compound & space group & system & experiment & functional & remark & result \\
\hline
SrSc$_{2}$O$_{4}$ & #227 & neutral vacancy on the strontium sublattice, 56-atom simulation cell & - & LDA & - & net spin magnetic moment per cell 2 μ_B; highest spin moment of any atom 0.280 μ_B \\
Zr$_{2}$ZnN & #166 & - & - & PBEsol & - & c$_{13}$ 89.57 GPa; c$_{33}$ 196.3 GPa; c$_{44}$ 59.41 GPa; Poisson's ratio (Voigt–Reuss–Hill average) 0.309; polycrystalline longitudinal sound velocity 5.561 km/s; shear sound speed (polycrystalline) 2.922 km/s \\
LuSc$_{5}$IrO$_{12}$ & #1 & - & - & HSE06 & - & shear sound speed (polycrystalline) 3.686 km/s; elastic Debye temperature θ$_{D}$ 542.4 K \\
Li$_{2}$SrAg$_{2}$P$_{2}$ & #166 & substitutional silicon impurity at the phosphorus site, 1-in-8 replacement & - & r2SCAN+SOC & - & D(E) averaged from about 0.4 eV below to about 0.4 eV above E$_{F}$ 0.124 states/eV per atom \\
CoPt$_{3}$ & #47 & (110) surface, film 4.4 angstroms in thickness & - & PBEsol & - & E$_{surf}$ 1.94 J/m² \\
Na$_{4}$Al$_{2}$Sc$_{2}$Te$_{5}$Se$_{3}$ & #8 & - & - & vdW-DF2 & doubtful: it includes the strain energy of another functional's geometry & Na$_{2}$AlScTe$_{4}$–Na$_{2}$AlScSe$_{4}$ mixing energy (P2/m endmembers as reference) 19.18 meV/atom \\
A15 Nb$_{3}$Te & - & substitutional selenium impurity at the tellurium site, dopant: Se, 12.5% & - & HSE06 & - & D(E) averaged from about 0.4 eV below to about 0.4 eV above E$_{F}$ 0.403 states/eV per atom \\
Pd$_{2}$BiTe$_{3}$ & #164 & substitutional arsenic impurity at the bismuth site, 1-in-6 replacement & - & r2SCAN & - & D(E) averaged from about 0.4 eV below to about 0.4 eV above E$_{F}$ 0.458 states/eV per atom \\
SrCoZnP & #129 & neutral vacancy on the phosphorus sublattice, 32-atom cell, μ$_{i}$ = μ$_{i}$(pure element) & - & PBEsol & - & ΔE$_{f}$ 3.57 eV \\
RbLiZnO$_{2}$ & #119 & substitutional sodium impurity at the lithium site, 1-in-5 replacement & - & r2SCAN & - & energy of substitution 1.64 eV \\
AuCu$_{3}$ & #47 & - & - & PET-OMat-S (machine-learned potential) & - & softest optical mode frequency at q = 0 (negative if unstable) 89.46 cm⁻¹ \\
Ca$_{4}$Mg$_{5}$Sc & #123 & - & - & r2SCAN & - & D(E) averaged from about 0.2 eV below to about 0.2 eV above E$_{F}$ 0.872 states/eV per atom \\
Cu$_{3}$Ge & #194 & substitutional nickel impurity at the copper site, 1-in-18 replacement & - & LDA & doubtful: it includes the strain energy of another functional's geometry & energy of substitution -0.38 eV \\
TaSi$_{2}$ & #153 & substitutional palladium impurity at the silicon site, 1-in-18 replacement & - & PBEsol & - & energy of substitution 0.95 eV \\
RhNiCuZn & #216 & (110) surface, film 8.2 angstroms in thickness & - & PBEsol & - & D(E) averaged from about 0.2 eV below to about 0.2 eV above E$_{F}$ 1.294 states/eV per atom; spin polarization ratio near the Fermi energy -41.06 %; highest spin moment of any atom 0.445 μ_B \\
V$_{3}$C$_{2}$ & #167 & (0001) surface, film 9.1 angstroms in thickness & - & HSE06 & - & theoretical band gap E$_{g}$ 0.00 eV \\
MnTa2S6 & C2/m & sheet, 1 layer & - & HSEsol & - & theoretical band gap E$_{g}$ 0.00 eV \\
monoclinic Cu$_{2}$SiS$_{3}$ & - & - & band gap = 2.56 eV (powder) & HSE06 & - & theoretical E$_{g}$ (direct) 2.479 eV \\
PdNi$_{2}$Ge$_{2}$Si & #99 & - & - & PBEsol+DMFT & - & theoretical band gap E$_{g}$ 0.00 eV \\
LuZn$_{2}$ & #74 & (110) surface, film 7.3 angstroms in thickness & - & HISS & - & D(E) averaged from about 0.2 eV below to about 0.2 eV above E$_{F}$ 0.397 states/eV per atom \\
Nb$_{2}$CrFe$_{2}$Ru & #12 & - & - & RPA@PBEsol & doubtful: it includes the strain energy of another functional's geometry & formation energy from the elements -0.08 eV per atom \\
Ir$_{4}$Cu$_{3}$Pd & #21 & - & - & PBEsol & - & formation energy from the elements 0.14 eV per atom \\
Ti2In3Al3 & Pmmm & - & - & r2SCAN & - & lattice parameter a 4.175 Å; cell parameter along the b axis 4.209 Å; c lattice constant 8.270 Å; crystallographic density D$_{x}$ 5.955 g/cm³; mean nearest-neighbour (NN) spacing 2.898 Å; mean In–neighbor distance (12 nearest neighbors) 2.965 Å \\
Sc$_{2}$Zr$_{3}$Ni$_{2}$ & #12 & - & - & r2SCAN & - & formation energy from the elements -0.26 eV per atom \\
YScIr & P-62m & (10-10) surface, 18.3 Å film & - & HLE17 & - & vacuum work function 3.07 eV \\
InBi & P42/mnm & - & InBi (P4/nmm): volume = 29.88 Å³/atom (diffraction) & PET-OMat-S (machine-learned potential) & - & mean atomic volume 42.7 Å³ per atom \\
SrZnAsF & - & thin (100)-oriented layer, roughly 8 Å in thickness, outermost As sites occupied by Bi & - & vdW-DF2 & - & theoretical band gap E$_{g}$ 0.00 eV \\
SrRhIrGe2 & I-4m2 & neutral Rh vacancy, 25-atom cell, from the pure elements & - & rev-vdW-DF2 & doubtful: it includes the strain energy of another functional's geometry & ΔE$_{f}$ 1.17 eV \\
NiAs-type NbS & - & (11$\bar{2}$0) surface, film 4.9 angstroms in thickness & - & r2SCAN & - & vacuum work function 3.60 eV \\
Ag$_4$SSeSi$_2$Te$_4$ & #8 & - & - & r2SCAN & - & formation energy from the elements -0.17 eV per atom \\
Ag$_{2}$Mo$_{2}$O$_{7}$ & #2 & substitutional mercury impurity at the silver site (5-fold site), 1-in-8 replacement & - & SCAN+rVV10 & doubtful & net spin magnetic moment per cell 1 μ_B \\
CdZn4S3Te2 & Imm2 & (100) surface, 8.1 Å film & - & r2SCAN & - & theoretical E$_{g}$ (direct) 1.905 eV \\